DFT results

- Zr3SrBa2O9 (Amm2, orthorhombic): vdW-DF-cx calculated minimum direct energy gap 3.356 eV
- rock-salt CsCl (Fm-3m): GW (G0W0 from PBE) calculated minimum direct energy gap 7.687 eV [measured: CsCl (Pm-3m): band gap 8.3 eV]
- SnTiZn2O6 (R3, rhombohedral): PW91 calculated minimum direct energy gap 2.982 eV
- RbCuTiN2 (P-4m2), +0.75% uniaxial strain along [001]: PBE calculated minimum direct energy gap 1.292 eV
- Ca2TiSiO6 (Fm-3m), +1.5% biaxial strain in the (001) plane: r²SCAN+D3(BJ) calculated minimum direct energy gap 2.776 eV
- Zn2Hg3MgS6 (P3m1, trigonal): PBE calculated minimum direct energy gap 0.318 eV
- ordered MoSe0.5Te1.5 (P3m1, trigonal), (0001) in-plane biaxial strain of +1%: rev-vdW-DF2 calculated minimum direct energy gap 0.732 eV
- TiSn2Pb3O9 (Pm, monoclinic), (001) in-plane biaxial strain of +1.6%: HSE03 calculated minimum direct energy gap 2.803 eV
- Au2IBr (I41md): HSE06@PBE calculated minimum direct energy gap 2.542 eV
- ordered AlP0.5As0.5 (R3m, rhombohedral), uniaxial [11-20] strain of +1.5%: PBE+D4 calculated minimum direct energy gap 2.110 eV
- ordered Sn0.5Ge0.5C3 (P-42m, tetragonal), external pressure of 6 GPa: GFN1-xTB (tight binding) calculated minimum direct energy gap 1.758 eV
- wurtzite CdTe (P63mc): LDA calculated minimum direct energy gap 0.703 eV [measured: CdTe (P63mc): band gap 1.47 eV (film, UV-Vis absorption)]
- WMoS4, sheet, +2.25% biaxial strain in its plane: HSE06 calculated minimum direct energy gap 2.114 eV
- zincblende CdSe: HSE06@PBE calculated minimum direct energy gap 1.374 eV [measured: band gap 1.7 eV (sphalerite, 300 K, direct)]
- NbBiS2Se2, sheet: HSE06@PBE (remark: doubtful: the step to a band edge, which was taken from another method's bands, may not hold here) calculated minimum direct energy gap 0.770 eV
- Pb7SSe3Te3 (Cm), +1.5% shear strain between [100] and [010]: LDA (remark: doubtful: the cells may differ in a second way, such as a distortion that only some of them made, so their differences needn't come from the stated change) calculated minimum direct energy gap 0.391 eV
- ZrSi4C5 (R3m, rhombohedral): PBE calculated minimum direct energy gap 0.759 eV
- ordered W0.5Mo0.5Se1.75Te0.25 (P3m1, trigonal), under biaxial strain of +3% in the (0001) plane, other dimensions fixed: GFN1-xTB (tight binding) calculated minimum direct energy gap 1.139 eV
- Sn3S2Se4 (C2/m): GW (G0W0 from PBE) calculated minimum direct energy gap 1.447 eV
- BiNa3Se3 (P2_13, cubic), external pressure of 1 GPa: HSE06 calculated minimum direct energy gap 2.592 eV
- AlScInN3 (P3m1, trigonal): BLYP calculated minimum direct energy gap 1.300 eV
- Cu2AlGaSe4 (P-3m1): PBEsol0 calculated minimum direct energy gap 1.931 eV
- ZrHfPbBaO6 (Pmmm, orthorhombic), ε = +2% along [010], all other strain components zero: HSE06@PBE calculated minimum direct energy gap 4.815 eV
- BaTiO3 (Amm2): HSE06 calculated minimum direct energy gap 3.818 eV [measured: BaTiO3 (P4mm): smallest direct gap 3.05 eV (298 K, optical absorption)]